Calculated properties

Calculations on Cs₃NiO₄ (P2₁/m) with r²SCAN yield a theoretical energy gap of 0.8 eV.

Calculations on Na₃Li₅Fe₄O₁₂ (C2) with r2SCAN+U yield a highest magnetic moment on any atom of 3.96 μ_B, a μ_0M_s of 0.00 T and an energetic preference for ferromagnetism over the lowest-lying alternative ordering of -5 meV per magnetic atom.

Calculations on KPO₃ (Cmc2₁) with GGA-PBE yield an average volume per atom of 17 Å3/atom. Measurements on KPO3 (Pnma) find a volume of 17.11 Å³/atom (diffraction).

With r²SCAN, we obtain for Na₂SiAs₂ (Ibam) a net spin moment of 0.0 Bohr magnetons per atom.

Calculations on CoMnVN3 (Cm) with r²SCAN yield a highest magnetic moment on any atom of 3.52 μ_B and a μ_0M_s of 0.00 T.

With r2SCAN+D4, we obtain for GeAs (P3m1) a net spin moment of 0.0 Bohr magnetons per atom.

Calculations on U4BN3 (Pm-3m) with r²SCAN yield a theoretical density of 13.56 g/cm^3, a formation energy with respect to competing phases of 194 meV/atom, a cohesive energy Ec of 6.36 eV/atom and a DOS at the Fermi level of 0.86 per eV per atom.

Calculations on Tl₆AsCl₃ (R3̄c) with r2SCAN+rVV10 yield a heat of formation of -0.6 eV/atom.

Calculations on TlCrSe₂ (R3m) with r2SCAN+rVV10 yield a heat of formation of -0.7 eV/atom.

With HSE, we obtain for CsNaZrF₆ (Cmc2₁) a theoretical energy gap of 9.2 eV.

Calculations on AgHgSBr (P2/m) with r2SCAN+rVV10 yield an average volume per atom of 26 Å3/atom. When AgHgSBr (Pmma) is measured, the volume is 26.49 Å³/atom (diffraction).

Calculations on Li₃Ca₄Al₂H₉ (I4mm) with r²SCAN yield a first-step weight loss due to H₂ release of 0.62 %.

With r2SCAN+rVV10, we obtain for K₃As₇ (P6₃) a theoretical density of 3.21 g/cm^3 and a cohesive energy Ec of 2.83 eV/atom.

With r²SCAN, we obtain for ScTi₄S₅ (P6̄m2) a rigidity modulus of 98 GPa and a modulus of elasticity of 237 GPa.

With r²SCAN, we obtain for CsV₃Sn₄Sb (P6/mmm) an average volume per atom of 28 Å3/atom.

Calculations on Cs₂Zn₃S₄ (C222) with r²SCAN yield a theoretical Eg^dir of 2.97 eV.

Calculations on Ba3TaO4(AsO4) (R3m) with r²SCAN yield a theoretical energy gap of 5.1 eV.

Calculations on Cs₄Pt₃Cr₃S₈ (Cmm2) with GGA-PBE yield a heat of formation of -0.8 eV/atom.

Calculations on AgFeF₄ (R3̄) with r²SCAN yield an average volume per atom of 13 Å3/atom.

Calculations on LuCo₄Ge₇ (P4̄3m) with r²SCAN yield an average volume per atom of 15 Å3/atom.

With r²SCAN, we obtain for Cd2(CN2)Br2 (C2/m) a compression modulus of 21 GPa.

With r²SCAN, we obtain for NH₄NiCl₃ (P6₃) a highest magnetic moment on any atom of 1.60 μ_B, a μ_0M_s of 0.00 T and an energetic preference for ferromagnetism over the lowest-lying alternative ordering of -2 meV per magnetic atom.

With HSE, we obtain for CuAlGeS4 (Imma) a theoretical energy gap of 1.0 eV.

Calculations on Sc₆FeSb₂ (P6̄2m) with GGA-PBE yield a heat of formation of -0.6 eV/atom.

Calculations on EuNi₂P₂ (I4/mmm) with r²SCAN yield a heat of formation of -1.0 eV/atom.

Calculations on Cu2ZnGeSe4 (P-42m) with HSEsol yield a net spin moment of 0.0 Bohr magnetons per atom.

Calculations on NdC₄SeI (P3̄m1) with r²SCAN yield a theoretical density of 4.20 g/cm^3, a formation energy with respect to competing phases of 16 meV/atom and a DOS at the Fermi level of 0.00 per eV per atom.

With GGA-PBE, we obtain for BaB₂O₂F₄ (C2) a theoretical density of 3.30 g/cm^3, a formation energy with respect to competing phases of 21 meV/atom and a cohesive energy Ec of 5.86 eV/atom.

With GGA-PBE, we obtain for D019 V₃Sn a net spin moment of 0.0 Bohr magnetons per atom.

Calculations on CsBiNb₂O₇ (Amm2) with HSE yield a theoretical Eg^dir of 4.62 eV.

Calculations on antiperovskite Mn₃InN with LDA yield a strain-induced net moment per magnetic atom at ε = 1% of 0.034 μ_B, a magnetisation induced by a 1% strain of 17 mT and an E(lowest collinear order) − E(unstrained order) of 62.7 meV per magnetic atom.

Calculations on KBr3 (Pnma) with r2SCAN+rVV10 yield an average volume per atom of 32 Å3/atom.